DFT results

Task: estimate the HSE06 result for Lu$_2$BiGaO$_6$ in Cmc2$_1$.
Answer: calculated E$_{gap}$ 4.24 eV

Q: What does r²SCAN give for LiOH·H2O in Pm?
A: The calculated E$_{gap}$ is 5.53 eV.

Task: estimate the HSE06 result for RbAg2BS3 in Pmmn.
Answer: calculated E$_{gap}$ 2.08 eV

Task: estimate the HSE06 result for Li$_3$Y$_2$P$_3$ in R$\bar{3}$m.
Answer: calculated E$_{gap}$ 0.27 eV

Q: What does r2SCANh give for GaTaO$_4$ in I4$_1$md?
A: The calculated E$_{gap}$ is 3.85 eV.
Measurements on GaTaO4 (P2/c) find a band gap of 4.61 eV (powder, diffuse reflectance).

Q: What does G0W0 with spin-orbit coupling give for inverse spinel Cd$_2$SnO$_4$ in Imma?
A: The calculated E$_{gap}$ is 2.04 eV.

Task: estimate the r²SCAN result for CaCoH3 in Pm-3m (no spin).
Answer: calculated E$_{gap}$ 0.00 eV

Q: What does HSE06 give for SrReO$_3$N in P4$_1$?
A: The calculated E$_{gap}$ is 4.46 eV.

Q: What does r2SCAN+rVV10 give for RbNb3O2N4 in Immm?
A: The calculated E$_{gap}$ is 1.51 eV.

Q: What does HSEsol give for CuB2PS6 in C2, #5?
A: The calculated E$_{gap}$ is 2.13 eV.

Q: What does HSE06 give for Rb2KYBr6 in P21/c?
A: The calculated E$_{gap}$ is 5.37 eV.

Task: estimate the HSEsol result for La$_2$BrCl$_2$ in C2/m.
Answer: calculated E$_{gap}$ 0.76 eV

Task: estimate the HSE06 result for fluorite-type CoF$_2$.
Answer: calculated E$_{gap}$ 5.74 eV

Q: What does r2SCAN+U give for monoclinic Na$_3$VF$_6$?
A: The calculated E$_{gap}$ is 1.83 eV.

Q: What does an optimally tuned hybrid with spin-orbit coupling give for defect chalcopyrite HgGa$_2$Se$_4$?
A: The calculated E$_{gap}$ is 2.00 eV.
When HgGa2Se4 (I-4) is measured, the band gap is 1.95 eV (defect chalcopyrite, 298 K).

Task: estimate the HSE06 result for Rb$_3$Mg$_2$HgBi$_3$ in Pmmn.
Answer: calculated E$_{gap}$ 0.35 eV

Q: What does HSEsol give for CsYSiS$_4$ in P2$_1$2$_1$2$_1$?
A: The calculated E$_{gap}$ is 3.86 eV.
When CsYSiS4 (orthorhombic) is measured, the band gap is 3.8 eV.

Task: estimate the HSE06 result for InReO$_4$F$_2$ in P$\bar{1}$.
Answer: calculated E$_{gap}$ 5.08 eV

Q: What does r²SCAN give for Li2MnFeO4 in I-4m2?
A: The calculated E$_{gap}$ is 0.00 eV.

Task: estimate the HSE06 result for ZnHfF$_6$ in Fm$\bar{3}$m.
Answer: calculated E$_{gap}$ 8.64 eV

Q: What does HSEsol give for Ba$_2$LuO$_3$F in Pnma?
A: The calculated E$_{gap}$ is 4.90 eV.

Task: estimate the GGA-PBE result for RbPt$_2$O$_3$ in R$\bar{3}$m.
Answer: calculated E$_{gap}$ 0.61 eV

Q: What does r2SCANh give for CuMnO(PO$_4$) in C2/c?
A: The calculated E$_{gap}$ is 1.56 eV.

Task: estimate the r2SCAN+rVV10 result for LiCuNbBr$_7$ in C2/m.
Answer: calculated E$_{gap}$ 0.39 eV